Calculated properties

Ga3AlN4 (Pmn21) by HSE06 hybrid DFT => calculated Eg^dir 3.82 eV, density 5.45 g/cm^3, energy relative to the most stable decomposition products 2 meV/atom; vs experimental value: Ga3AlN4 (alloy, P63mc): band gap = 3.95 eV (film, 106 nm, 300 K, spectroscopic ellipsometry)
MgPtO3 (R-3) by HSE06 hybrid DFT => calculated Eg^dir 3.95 eV
Th2Se5 (Pbcn) by HSE06 hybrid DFT => calculated Eg^dir 1.33 eV
La2ZnO4 (Cmce) by HSE06 hybrid DFT => calculated Eg^dir 3.53 eV, calculated band-gap energy (incl. SOC) 3.53 eV, density 6.89 g/cm^3, energy relative to the most stable decomposition products 91 meV/atom
Si2BP (I-42d) by r2SCANh => calculated Eg^dir 1.00 eV, density 2.69 g/cm^3, energy relative to the most stable decomposition products 40 meV/atom
Ag2HgGeSe3S (Cm) by HSE06 hybrid DFT => calculated Eg^dir 0.83 eV, calculated band-gap energy (incl. SOC) 0.80 eV
nordenskiöldine (CaSn(BO3)2) by HSE06 hybrid DFT => calculated Eg^dir 6.29 eV, calculated band-gap energy (incl. SOC) 5.91 eV, density 4.16 g/cm^3, energy relative to the most stable decomposition products -13 meV/atom; vs experimental value: density = 4.2 g/cm³ (nordenskiöldine, dolomite type, natural mineral)
Ag2MgSiTe4 (I-42m) by HSE06 hybrid DFT => calculated Eg^dir 1.43 eV, calculated band-gap energy (incl. SOC) 1.20 eV